At the HSE06+D3(BJ) level, TlOBr (space group #59) shows an average volume per atom of 22.1 Å³/atom.
According to HSE06 hybrid DFT, PbCdSTe (space group R3m) (at 0.5 GPa) has a calculated E_gap of 0.63 eV.
At the PET-OMat-S (machine-learned potential) level, NaLi₂AcBi₂ intermetallic (space group #164) (lattice parameters set to NaLi₂AcSb₂ values) shows a B0 of 41 GPa.
According to HSE06 hybrid DFT, magnesium lanthanum tantalum oxide (Mg₂LaTaO₆) (space group #12) has an average distance from the Mg site to its 5 nearest neighbors of 2.027 angstrom.
Experimentally, CS14 (R-3m) at ambient pressure has a volume of 25.30 Å³/atom (diffraction). At the r²SCAN+D3(BJ)-ATM level, CS₁₄ (space group #166) (under an applied pressure of 1 GPa) shows an average volume per atom of 24.0 Å³/atom.
According to r2SCAN meta-GGA, Cr (space group #229) ((001) plane strained biaxially by -0.5%) has a N(E) within ~0.2 eV of EF of 0.617 states/eV per atom, an average vF of 5.685 10⁵ m/s, an E_strained − E_unstrained of 1.022 meV/atom and a mean in-plane stress (negative in compression) of -3.049 GPa.
In experiments on BaSi2 (P4332), a = 6.715 Å (SrSi2 type). In experiments on BaSi2 (orthorhombic BaSi2 type, Pnma), the density is 3.54 g/cm³. According to r2SCAN meta-GGA, SrSi2-type BaSi₂ has a volumetric mass density of 4.205 g/cm³, an average nearest-neighbor distance of 2.765 angstrom, an a of 6.736 angstrom and an average distance from the Ba site to its 8 nearest neighbors of 3.399 angstrom.
At the MACE-MPA-0 (machine-learned potential) level, LiTiPtGa intermetallic (space group #216) shows an average volume per atom of 14.5 Å³/atom.
At the DFT (PBEsol) level, tantalum cobalt silicide (TaCoSi) (space group #62) shows an average volume per atom of 12.9 Å³/atom.
In experiments on NpP (Fm-3m), the ordered moment is 2.3 μB (NaCl type, for Np, larger of two moments in 3+3- structure). According to MS-PBEl, neptunium phosphide (NpP) (space group #225) has a N(E) within ~0.2 eV of EF of 3.362 states/eV per atom, an average vF of 0.822 10⁵ m/s, a spin polarisation near the Fermi level of 91.40 % and a maximum local spin moment of 3.566 μB.
At the WC level, LuHfNO₂ (space group #74) shows a harmonic average of the effective mass of holes over crystal directions of 0.343 m₀.
According to BEEF-vdW, Si₃C₂Sn (space group #156) has a N(E) within ~0.4 eV of EF of 0.113 states/eV per atom.
In experiments on unstrained MoTe2 (P63/mmc), the volume is 24.96 Å³/atom (diffraction). According to r²SCAN+rVV10, 2H-MoTe₂ (space group #194) ((112̄0) plane strained biaxially by -0.75%) has an average volume per atom of 25.4 Å³/atom.
According to DFT (PBEsol), Y₂AuMg intermetallic (space group #225) ((111) plane strained biaxially by -2%) has a N(E) within ~0.2 eV of EF of 0.855 states/eV per atom, an average vF of 3.332 10⁵ m/s, an E_strained − E_unstrained of 6.905 meV/atom and a mean in-plane stress (negative in compression) of -2.507 GPa.
According to HSE06 hybrid DFT, Mg5HgS4Se2 (space group P3m1) (-3% biaxial strain in the (11-20) plane) has a calculated minimum direct band gap of 2.183 eV, a median energy of optical excitations of 7.574 eV, an E_strained − E_unstrained of 9.948 meV/atom and a mean in-plane stress (negative in compression) of -2.038 GPa.
Experimentally, MoP (P-6m2) has a density of 7.2 g/cm³ (X-ray). According to DFT (PBEsol), MoP (space group P63/mmc) has a volumetric mass density of 7.457 g/cm³, an average nearest-neighbor distance of 2.441 angstrom, an a of 3.192 angstrom, a cell parameter along the c axis of 6.406 angstrom and an average distance from the P site to its 6 nearest neighbors of 2.442 angstrom.
According to HSE06 hybrid DFT, Sn₂GeSeTe₂ (space group #156) ((0001) plane strained biaxially by -2%) has a calculated minimum direct band gap of 0.552 eV, an E_strained − E_unstrained of 5.747 meV/atom and a mean in-plane stress (negative in compression) of -1.567 GPa.
At the HSE06 hybrid DFT level, niobium sulfide (NbS) (space group #225) (remark: doubtful: it includes the strain energy of another functional's geometry) shows a relative energy E_rel vs. the NiAs-type polymorph of 559.1 meV/atom.
At the HSE06 hybrid DFT level, Au₇Ni₂ intermetallic (space group #162) (under uniaxial strain of -1% in the [11̄00] direction) shows a calculated E_gap of 0.00 eV.
According to r2SCAN meta-GGA, Mn₂PbAl intermetallic (space group #123) has a N(E) within ~0.2 eV of EF of 0.688 states/eV per atom, an average vF of 4.403 10⁵ m/s and a spin polarisation near the Fermi level of -52.92 %.
According to SevenNet-l3i5 (machine-learned potential), lithium manganese carbide (LiMn₃C) (space group #221) has a polycrystalline longitudinal sound velocity of 7.184 km/s, a polycrystalline transverse sound velocity of 3.435 km/s and an elastic Debye temperature θD of 503.1 K.
According to TM, Sn₂S₃Se (space group #12) (remark: doubtful: it includes the strain energy of another functional's geometry) has a formation enthalpy of -0.54 eV/atom.
According to DFT (PBEsol), barium strontium aluminum sulfide (BaSrAl₄S₈) (space group #21) ((100) plane strained biaxially by +1%) has an E_strained − E_unstrained of 1.126 meV/atom and a mean in-plane stress (negative in compression) of 0.725 GPa.
At the HSE06 hybrid DFT level, gadolinium palladium silicide (GdPd₂Si₂) (space group #139) (under uniaxial strain of -4.5% in the [001] direction) shows an average volume per atom of 17.0 Å³/atom.